DFT results

[r²SCAN] wurtz-stannite AgCd2GaS4 (010), Cd2S2-terminated, with GaS beneath, from the bulk band edges: ionization potential (IP) = 6.19 eV
[r²SCAN] IrSbS in Pca21, (100) surface, ending in SbS over Ir, from the bulk band edges: ionization potential (IP) = 5.59 eV
[r²SCAN] Zn2SnSiAs4 in I-4, (001) surface, ending in half a plane of As over ZnSn, from the bulk band edges: ionization potential (IP) = 5.12 eV
[r²SCAN] B20 RuSi (111), terminated by half a layer of Ru, with 3 Si beneath, from the bulk band edges: ionization potential (IP) = 4.87 eV
[HSE06] C18H10N4O4Zn (01-1) in P-1, terminated by half a layer of C, with H beneath, from the bulk band edges: ionization potential (IP) = 6.73 eV
[r²SCAN] LaZnAsO in R-3m, (10-11) surface, ending in Zn over As and O, from the bulk band edges: ionization potential (IP) = 3.92 eV
[HSE06] orthorhombic Sb2Se3 in Pnma, (001) surface, ending in Se over Sb, from the bulk band edges: ionization potential (IP) = 5.30 eV; vs observed: Sb2Se3 (orthorhombic, Pbnm setting, Pnma): ionisation energy 5.13 eV ((100) face, XPS valence band edge and secondary electron cut-off)
[r²SCAN] SnO(SO4) in C2/c, (110) surface, ending in O over OS, from the bulk band edges: ionization potential (IP) = 9.86 eV
[HSE06] BaP10 in Cmc21, (011) surface, ending in 2 P over P, from the bulk band edges: ionization potential (IP) = 6.21 eV
[r²SCAN] double perovskite Sr2YTaO6 (010), O-terminated, with O and SrO beneath, from the bulk band edges: ionization potential (IP) = 6.41 eV
[r2SCAN+U] Cs3Co(NO2)6 (100) in Fm-3, terminated by half a layer of Cs, with 2 O beneath, from the bulk band edges: ionization potential (IP) = 5.65 eV
[HSE06] Cu2GaAlTe4 (001) in I-42m, terminated by half a layer of Cu, with 2 Te beneath, from the bulk band edges: ionization potential (IP) = 4.87 eV
[HSE06] CuZn3O(PO4)2 in C2/m, (11-1) surface, ending in O over O (out of ZnO), Zn (out of ZnO) and P, from the bulk band edges: ionization potential (IP) = 7.68 eV
[HSE06] K2Sn2O3 in I213, (100) surface, ending in half a plane of K4O2 over O, from the bulk band edges (remark: The ionisation energy lies outside the usual range, so it may be wrong): ionization potential (IP) = 1.42 eV
[HSE06] K4GeO4 in P-1, (101) surface, ending in K over K and 2 O, from the bulk band edges: ionization potential (IP) = 3.54 eV
[HSE06] CuAlTeSe (010) in Cc, Cu-terminated, with AlTeSe beneath, from the bulk band edges: ionization potential (IP) = 5.75 eV